LiBrF6 in R-3m / rMS-RPBEl / mean atomic volume 21 Å^3/atom
Pb4Se3Te in R3m / DFT-PBEsol / mean atomic volume 38 Å^3/atom
Sn2SiC in P3m1, no. 156 / DFT-r2SCAN / mean atomic volume 21 Å^3/atom
osbornite (titanium nitride) / DFT-PBEsol / mean atomic volume 9 Å^3/atom; vs observed: volume 9.51 Å³/atom (diffraction)
ScSb3Se4Te2 in Pm, no. 6 / HSE06+D3(BJ) / mean atomic volume 26 Å^3/atom
CrB-type strontium monosilicide / DFT-PBEsol / mean atomic volume 27 Å^3/atom; vs observed: volume 27.64 Å³/atom (diffraction)
D022 TaNi3 in I4/mmm, no. 139, -2.4% biaxial strain in the (100) plane / PET-OMat-S (machine-learned potential) / mean atomic volume 12 Å^3/atom; vs observed: unstrained TaNi3 (I4/mmm): volume 12.26 Å³/atom (diffraction)
sphalerite zinc telluride, -1% biaxial strain in the (001) plane / DFT-PBEsol / mean atomic volume 28 Å^3/atom; vs observed: unstrained ZnTe (F-43m): volume 28.22 Å³/atom (diffraction)
CsKZnO2 in I4mm, no. 107 / rMS-RPBEl / mean atomic volume 26 Å^3/atom
Ta2Pt3 in Fmmm / DFT-r2SCAN / mean atomic volume 16 Å^3/atom
LuTaSe4 in C2/c, no. 15 / N12 / mean atomic volume 23 Å^3/atom
Cu4SnAs10 in R3m / PET-OMat-S (machine-learned potential) / mean atomic volume 23 Å^3/atom
TiAu4Al in Cmmm, no. 65 / MACE-MPA-0 (machine-learned potential) / mean atomic volume 17 Å^3/atom
MoO3 in P6322 / DFT-PBEsol / mean atomic volume 12 Å^3/atom; vs observed: MoO3 (Pnma): volume 12.69 Å³/atom (diffraction)
normal spinel magnesium aluminate / MS-B86bl / mean atomic volume 10 Å^3/atom; vs observed: volume 9.87 Å³/atom (diffraction)
SrAl2SnO6 in R-3, no. 148 / r2SCAN+D3(BJ) / mean atomic volume 13 Å^3/atom
GaB2P3 in P3m1, no. 156, +0.8% biaxial strain in the (0001) plane / r2SCANh / mean atomic volume 14 Å^3/atom
Ta2Nb3CN4 in P-6m2, no. 187 / PET-OMat-S (machine-learned potential) / mean atomic volume 11 Å^3/atom
InGa7Se6S2 in P3m1, no. 156, +2% uniaxial strain along [11-20] / r2SCAN+D3(BJ) / mean atomic volume 25 Å^3/atom
TiAuGa2 in P4/mmm, no. 123 / r2SCAN+SOC / mean atomic volume 16 Å^3/atom
SnSb2O6 in C2/c, no. 15 / DFT (LDA) / mean atomic volume 13 Å^3/atom
VNbWC3 in I4mm, +1.5% uniaxial strain along [100] / r2SCAN+SOC / mean atomic volume 10 Å^3/atom
CaLuGaSi in Amm2, no. 38 / DFT-PBEsol / mean atomic volume 22 Å^3/atom
PtAgCu3 in R3m, no. 160 / DFT-r2SCAN / mean atomic volume 14 Å^3/atom
KZrO3 in C2/m, no. 12 / rev-vdW-DF2 / mean atomic volume 15 Å^3/atom
Mg2La2Li2Si3Ge in C2 / HISS / mean atomic volume 21 Å^3/atom
Cs2Li4Br5Cl in I-42m, no. 121 / DFT-r2SCAN / mean atomic volume 29 Å^3/atom
Rb4KAgTe2H2 in I4/mmm, no. 139 / PET-MAD-S 1.6 (machine-learned potential) / mean atomic volume 31 Å^3/atom
K2SrIn in P4/mmm, no. 123 / PET-OMat-S (machine-learned potential) / mean atomic volume 50 Å^3/atom
NiPtAl2 in P4/mmm, no. 123, +1.6% uniaxial strain along [001] / GAM / mean atomic volume 14 Å^3/atom
gallium antimonide in C2/m, no. 12 / DFT (LDA) / mean atomic volume 28 Å^3/atom
Cs3Ag3Sb2 in R-3m, no. 166 / OFR2 / mean atomic volume 36 Å^3/atom